Computed values

Calculations on GaBP2 (P-4m2) (-0.5% uniaxial strain along [001]) with PBEsol yield a volume of 15.4 Å³ per atom.

Calculations on BaLaPd2P2 (P-3m1, #164) with HSEsol+SOC yield a volume of 22.0 Å³ per atom.

With r2SCAN+D4, we obtain for CuNCO (Cmcm) a volume of 12.7 Å³ per atom.

With r2SCAN+D3(BJ), we obtain for zinc-blende GaN (-1% equibiaxial strain in (110)) a volume of 11.2 Å³ per atom. When unstrained GaN (P63mc) is measured, the volume is 11.52 Å³/atom (diffraction).

With MS-B86bl, we obtain for Sr2TiSnO6 (I4/m, #87) a volume of 13.0 Å³ per atom.

With r2SCAN, we obtain for Ir5ZnAl4 (P4/mmm, #123) a volume of 13.4 Å³ per atom.

Calculations on Ga2BiAs (R3m, #160) with PBEsol yield a volume of 27.1 Å³ per atom.

Calculations on Sc4Au3In (R-3m, #166) (external pressure of 3 GPa) with PET-OMat-S (machine-learned potential) yield a volume of 19.8 Å³ per atom.

Calculations on Hf2Ir2BiSb (P-4m2, #115) with optB88-vdW yield a volume of 22.1 Å³ per atom.

Calculations on ordered SrRu2Si1.5Ge0.5 (Amm2, #38) with vdW-DF2 yield a volume of 20.4 Å³ per atom.

With MACE-MPA-0 (machine-learned potential), we obtain for SiO2 (Cc, #9) (+0.8% equibiaxial strain in (010)) a volume of 16.1 Å³ per atom. Experiment gives unstrained SiO2 (Cc) a volume of 14.74 Å³/atom (diffraction).

Calculations on TaWPt6 (P-6m2) with vdW-DF yield a volume of 16.3 Å³ per atom.

Calculations on Pd2AuGaSn (P3m1, #156) with PBEsol yield a volume of 18.1 Å³ per atom.

Calculations on KTlCu4Nb2S8 (Pm, #6) with r2SCAN+SOC yield a volume of 23.5 Å³ per atom.

Calculations on Cd3HgS2Te2 (P3m1) (+2% uniaxial strain along [0001]) with LDA yield a volume of 29.1 Å³ per atom.

Calculations on TlInSeBr6 (I-4, #82) with LDA yield a volume of 27.8 Å³ per atom.